DFT results

According to DD-r2SCANH with spin-orbit coupling, CsYW2O8 (C2/c) has a computed band gap of 5.84 eV. According to B3LYP, SrCu7P8N16 (I-4) has a computed band gap of 0.00 eV. At the DFT-HSE06 level, Cs2CaSe2 (Ibam) shows a computed band gap of 3.19 eV. At the G0W0 with spin-orbit coupling level, defect chalcopyrite CdIn2Te4 (I-4) shows a computed band gap of 1.60 eV. When it is measured, the band gap is 1.26 eV. According to DFT-HSE06, Ag2CdSiTe2S2 (C2) has a computed band gap of 1.63 eV. At the r2SCAN+rVV10 level, Te3SeO8 (P-1) shows a computed band gap of 3.20 eV. At the DFT-HSE06 level, Tl3(CO3)F (P21) shows a computed band gap of 3.61 eV. According to DD-RSH-CAM with spin-orbit coupling, LaHfF7 (P21) has a computed band gap of 13.47 eV. According to DD-r2SCANH with spin-orbit coupling, Be2PbGeP4 (I-4) has a computed band gap of 0.62 eV. According to HSE06 with spin-orbit coupling, TeSe5 (C2) has a computed band gap of 1.30 eV. At the an optimally tuned hybrid with spin-orbit coupling level, wurtzite-stannite Cu2CdGeS4 shows a computed band gap of 1.85 eV. In experiments on it, the band gap is 2.05 eV (orthorhombic wurtzite-like, quoted from earlier experiment). According to DFT-PBEsol, Mn16Rh15AgSi16 (Cm) has a computed band gap of 0.00 eV.